DFT results

Q: What does r²SCAN+rVV10 give for the (100) surface of MgZn2S3 [Cmc21]?
A: The semilocal electron affinity is 3.44 eV and the semilocal ionisation energy is 6.68 eV.

Task: estimate the r²SCAN+rVV10 result for a (010) slab of BaGe7N10 [Pc] (remark: a learned potential puts a cut that couldn't be used 0.27 J/m² lower).
Answer: semilocal electron affinity 3.07 eV and semilocal ionisation energy 5.97 eV

Q: What does r²SCAN+rVV10 give for a (11-20) slab of h-InYO3?
A: The semilocal electron affinity is 3.46 eV and the semilocal ionisation energy is 6.07 eV.

Q: What does r²SCAN give for a (101) slab of In2Sr3O6 [I4/mmm] (remark: the crystal distorts in a learned potential)?
A: The semilocal electron affinity is 2.99 eV and the semilocal ionisation energy is 4.47 eV.

Q: What does r²SCAN+rVV10 give for a (101) slab of K3TaO8 [I-42m]?
A: The semilocal electron affinity is 0.46 eV and the semilocal ionisation energy is 4.43 eV.

Q: What does r²SCAN+rVV10 give for a (20-1) slab of ordered Sr0.75Ca0.25TiO3 [C2] (remark: about 0.5 eV less on a face of like energy)?
A: The semilocal electron affinity is 3.94 eV and the semilocal ionisation energy is 6.45 eV.

Q: What does r²SCAN+rVV10 give for the (0001) surface of Sm3BiO6 [R-3] (remark: 4f levels left out)?
A: The semilocal electron affinity is 0.66 eV and the semilocal ionisation energy is 3.74 eV.

Q: What does r²SCAN give for a (11-20) slab of double perovskite MgLa2GeO6?
A: The semilocal electron affinity is 1.68 eV and the semilocal ionisation energy is 6.65 eV.

Task: estimate the r²SCAN+rVV10 result for a (100) slab of CdCu2SiTe2S2 [C2].
Answer: semilocal electron affinity 3.66 eV and semilocal ionisation energy 4.66 eV

As measured, Zn0.8Mg0.2O (P63mc) has an electron affinity of 3.7 eV (film, UPS and UV-vis Tauc gap).
Task: estimate the r²SCAN+rVV10 result for the (10-10) surface of MgZn4O5 [P3m1] (remark: from the mean of two faces 0.6 eV apart).
Answer: semilocal electron affinity 4.49 eV and semilocal ionisation energy 5.91 eV

Task: estimate the r²SCAN result for a (001) slab of Mo4Sm2RaO16 [C2/c] (remark: 4f levels left out).
Answer: semilocal electron affinity 2.28 eV and semilocal ionisation energy 6.24 eV

Q: What does r²SCAN+rVV10 give for the (010) surface of Li2ZnSnS4 [Pc]?
A: The semilocal electron affinity is 3.82 eV and the semilocal ionisation energy is 6.53 eV.

Task: estimate the r²SCAN+rVV10 result for a (0001) slab of Be2PbTl2F8 [R-3m] (remark: the crystal distorts in a learned potential).
Answer: semilocal electron affinity 1.59 eV and semilocal ionisation energy 6.59 eV

Task: estimate the r²SCAN+rVV10 result for the (010) surface of Ca4BiO(BO3)3 [Cm] (remark: from the mean of two faces 0.4 eV apart; a learned potential puts a cut that couldn't be used 0.28 J/m² lower).
Answer: semilocal electron affinity 1.89 eV and semilocal ionisation energy 5.38 eV

Task: estimate the r²SCAN+rVV10 result for the (110) surface of Y3AlS6 [Cmc21].
Answer: semilocal electron affinity 3.44 eV and semilocal ionisation energy 6.02 eV

Q: What does r²SCAN+rVV10 give for the (111) surface of SiSe2 [Fdd2] (remark: from the mean of two faces 0.5 eV apart)?
A: The semilocal electron affinity is 3.49 eV and the semilocal ionisation energy is 6.04 eV.

Q: What does r²SCAN give for a (001) slab of CdCu2GeSe3S [Cm]?
A: The semilocal electron affinity is 4.57 eV and the semilocal ionisation energy is 4.89 eV.

Q: What does r²SCAN+rVV10 give for a (110) slab of thortveitite (Sc2Si2O7)?
A: The semilocal electron affinity is 2.95 eV and the semilocal ionisation energy is 7.93 eV.

Q: What does r²SCAN+rVV10 give for a (0001) slab of HfSeS [P3m1]?
A: The semilocal electron affinity is 5.07 eV and the semilocal ionisation energy is 6.11 eV.

Task: estimate the r²SCAN+rVV10 result for a (0001) slab of Rb2SrSe2O6 [R-3m].
Answer: semilocal electron affinity -0.19 eV and semilocal ionisation energy 4.52 eV

Task: estimate the r²SCAN+rVV10 result for the (101) surface of Cu2GaAlS4 [I-4].
Answer: semilocal electron affinity 3.63 eV and semilocal ionisation energy 5.49 eV

Q: What does r²SCAN+rVV10 give for a (10-11) slab of NbBiBa2O6 [R-3] (remark: about 1.4 eV more on a face of like energy; a learned potential puts a cut that couldn't be used 0.12 J/m² lower)?
A: The semilocal electron affinity is 1.01 eV and the semilocal ionisation energy is 3.38 eV.

Q: What does r²SCAN give for a (110) slab of FeNd3O6 [Cmc21] (remark: 4f levels left out)?
A: The semilocal electron affinity is 2.06 eV and the semilocal ionisation energy is 4.62 eV.

Q: What does r²SCAN give for a (010) slab of wolframite-type TaScO4?
A: The semilocal electron affinity is 2.77 eV and the semilocal ionisation energy is 7.43 eV.

Q: What does r²SCAN+rVV10 give for a (0001) slab of BaSb2O6 [P-31m] (remark: about 2.8 eV more on a face of like energy)?
A: The semilocal electron affinity is 1.08 eV and the semilocal ionisation energy is 4.87 eV.

Task: estimate the r²SCAN+rVV10 result for a (0001) slab of ilmenite-type KSbO3.
Answer: semilocal electron affinity 0.59 eV and semilocal ionisation energy 4.18 eV

Q: What does r²SCAN+rVV10 give for a (110) slab of GaNaTe2 [I4/mcm] (remark: about 1.6 eV more on a face of like energy)?
A: The semilocal electron affinity is 3.48 eV and the semilocal ionisation energy is 3.95 eV.

Q: What does r²SCAN+rVV10 give for a (100) slab of BiAgCs2F6 [Fm-3m] (remark: about 1.3 eV more on a face of like energy)?
A: The semilocal electron affinity is 1.19 eV and the semilocal ionisation energy is 4.32 eV.

Task: estimate the r²SCAN+rVV10 result for a (010) slab of cobaltite (CoAsS).
Answer: semilocal electron affinity 4.69 eV and semilocal ionisation energy 5.80 eV

Q: What does r²SCAN+rVV10 give for a (010) slab of Al3BN4 [Cm] (remark: the crystal distorts in a learned potential)?
A: The semilocal electron affinity is 1.22 eV and the semilocal ionisation energy is 5.71 eV.

Task: estimate the r²SCAN result for a (001) slab of alumotantite (TaAlO4).
Answer: semilocal electron affinity 4.23 eV and semilocal ionisation energy 8.12 eV

Task: estimate the r²SCAN+rVV10 result for a (001) slab of tetragonal MoSrO4.
Answer: semilocal electron affinity 3.34 eV and semilocal ionisation energy 7.48 eV